DFT results

Formula; Symmetry; System; Method; Remark; Result; experiment
orthorhombic barium disulfide (100); No. 65; 8.6 Å slab; DFT-PBE; -; surface energy 0.7 J m-2; -
Pb2PF; R-3m; S substituting for P, 25% S; DFT-PBEsol; doubtful; density of states within about 0.4 eV of the Fermi energy 0.197 states/eV per atom; -
ZrTi2SnTe8; P2/m; sheet, 1 layer; PBE+D3(BJ); -; work function Φ 4.9 eV; -
1T-platinum diselenide; No. 164; two-dimensional crystal, 2L; DFT (LDA); -; E_vac − E_VBM 5.0 eV; -
rhombohedral ZnInAlO4; No. 160; neutral In(Al) center, 49-atom supercell, referenced to the pure elements; DFT-r2SCAN; -; formation energy E_f 3.9 eV; -
MgZnHf2O6; R3; -; DFT-PBEsol; -; electron effective mass m* 0.45 m_0; -
PtCoO2 delafossite; -; -; DFT-PBE; -; "cell length a 2.853 Å; c-axis length 17.91 Å"; a = 2.82, c = 17.8 Å (delafossite)
Nb3Co3Ni5; Cm; -; DFT-PBE; -; net spin moment 0.0 Bohr magnetons per atom; -
hexagonal indium (0001); No. 194; 8.1 Å slab; PBEsol+SOC; -; work function Φ 4.0 eV; In (tetragonal, In type, I4/mmm): work function 4.08 eV
rhombohedral aluminum oxide (11-20); No. 148; 9.7 Å slab; PBE+D3(BJ); doubtful: it includes the strain energy of another functional's geometry; surface energy 2.1 J m-2; Al2O3 (phase not stated): mean surface energy 0.9 J/m²
monoclinic TiNbCu2 (100); No. 10; 9.6 Å slab; DFT-PBE; -; work function Φ 3.8 eV; -
rhombohedral silver chromium diselenide; No. 160; neutral F(i) center, (0001) biaxial strain ε = +1%, 28-atom cell, relative to the pure elements; DFT (LDA); doubtful: it includes the strain energy of another functional's geometry; formation energy E_f -2.3 eV; -
monoclinic TiSiC2; No. 8; N(C) center (site 3 of 10), substituted fraction x = 1/20; DFT-PBE; doubtful; "net μ_spin per cell 0.436 μ_B; largest single-site spin moment (m_max) 0.041 μ_B"; -
orthorhombic MgCd2S3 (010); No. 44; 12.2 Å slab; DFT-r2SCAN; -; "mean NN distance 2.460 Å; distance between the top and bottom atomic planes of the slab 10.42 Å; minimum interatomic distance 2.420 Å"; -
diamond cubic Si; Fd-3m; O substituting for Si, 1 in 54; SevenNet-l3i5 (machine-learned potential); -; substitution energy 0.0 eV; -
AlSc2N3; I4/mmm; (001) surface, 13.1 Å film; DFT-r2SCAN; -; conduction band minimum below the vacuum level 2.6 eV; -